DFT results

[HSE06@PBE] YLuO₃ (P3m1): theoretical lowest direct bandgap = 5.945 eV
[DFT-PBEsol] HfNbTi₂O₈ (Cmm2), 2.5 GPa: maximum atom-resolved spin moment = 0.255 Bohr magnetons
[AM05] YGaAl₂N₄ (Cm): m_e* = 0.24 mₑ
[AM05] AlPO4 (I-4), +2.4% uniaxial strain along [110]: strain energy E_s = 0.906 meV per atom, uniaxial stress (tension positive) = 0.874 GPa
[MACE-MPA-0 (machine-learned potential)] KGdCo₂O₆ (P4/mmm): arithmetic mean of the Voigt and Reuss shear moduli = 64.80 GPa, Hill-averaged Young's modulus = 169.1 GPa, c11 = 200.8 GPa, c12 = 82.48 GPa, c13 = 123.9 GPa, c33 = 282.6 GPa
[B3LYP] CsLuTi₂O₆ (Amm2), 1.5 GPa: theoretical band gap = 4.13 eV
[DFT-PBEsol] WCu (R3̄m): ρ = 14.75 g/cc, average nearest-neighbor distance ⟨d_NN⟩ = 2.678 Å, lattice parameter along the a axis = 2.678 Å, unit-cell parameter c = 13.45 Å, mean distance between the tungsten site and the 12 closest atoms = 2.701 Å
[MACE-MPA-0 (machine-learned potential)] B2 CoFe: energy per atom referenced to the Amm2 structure = -58.08 meV per atom
[MACE-MPA-0 (machine-learned potential)] Ti₂Ta₂Si₃Ge (Pmm2): bulk elastic modulus = 136 GPa
[DFT-PBEsol] perovskite potassium tantalum oxide: formation energy per atom = -2.76 eV/atom; vs lab value: formation enthalpy -1408 kJ/mol (perovskite, powder, calorimetry)
[MACE-MPA-0 (machine-learned potential)] lonsdaleite elemental silicon, under biaxial strain of +4.5% in the (0001) plane, other dimensions fixed: strain energy E_s = 51.87 meV per atom, mean in-plane stress σ_∥ (positive = tensile) = 8.290 GPa
[PET-OMat-S+D3(BJ) (machine-learned potential)] HfSnS₃Se (P3m1): V/N = 22.9 Å3/atom
[PBE+D3(BJ)] ilmenite-type calcium tin oxide: m_e* = 0.38 mₑ
[hybrid DFT (HSE06)] Ba₃ZrTi₂O₉ (Pmm2), uniaxially strained by +2% along [001], zero transverse strain: theoretical band gap = 3.63 eV
[DFT-PBE] Ru2Co4NiPt (P2/m), +1.5% biaxial strain in the (010) plane: V/N = 12.7 Å3/atom
[PET-MAD-S 1.6 (machine-learned potential)] GaAl3Sb4 (P-4m2), at 8 GPa: V/N = 26.0 Å3/atom
[DFT (r2SCAN)] Li₃Ag (Fm3̄m), +1.6% (001) biaxial strain: electronic density of states near the Fermi level (within about 0.2 eV) = 0.341 states/eV per atom, avg. Fermi velocity v_F = 8.335 10⁵ m/s, strain energy E_s = 0.357 meV per atom, mean in-plane stress σ_∥ (positive = tensile) = 0.219 GPa
[MACE-MPA-0 (machine-learned potential)] In₄Ga₃P₂As₅ (R3m) (remark: without LO-TO splitting): maximum zone-center phonon frequency (no LO-TO splitting) = 321 cm^-1
[DFT-PBEsol] ordered Cd₀.₅Hg₀.₅Te (P4̄m2), 3 GPa: frequency of the lowest Γ-point optical mode (negative values denote imaginary frequencies) = 14.18 cm^-1
[PET-MAD-S 1.6 (machine-learned potential)] MgCdZnS₃ (P3m1): c44 = 38.53 GPa, ν (Hill average) = 0.307, aggregate compressional wave velocity V_P = 5.462 km s⁻¹, transverse sound velocity v_t of the polycrystalline aggregate = 2.881 km s⁻¹, Debye temperature derived from elastic moduli = 365.7 K
[DFT-PBEsol] thallous sulfide, isolated sheet: VBM depth below vacuum = 4.76 eV
[DFT-PBE] Ni3GeSi2 (Pmm2), +1% biaxial strain in the (001) plane: lattice parameter along the a axis = 3.205 Å, b = 3.291 Å, unit-cell parameter c = 14.20 Å, ρ = 6.761 g/cc, average nearest-neighbor distance ⟨d_NN⟩ = 2.336 Å, shortest Ni–neighbor distance in the first coordination shell = 2.300 Å
[DFT-PBE] AuBe5-type ZrNi₅ (F4̄3m), -0.8% (111) biaxial strain (remark: doubtful): magnetization M = 0.09 μB per atom
[DFT (LDA)] CdMg5Te6 (C2): theoretical band gap = 0.34 eV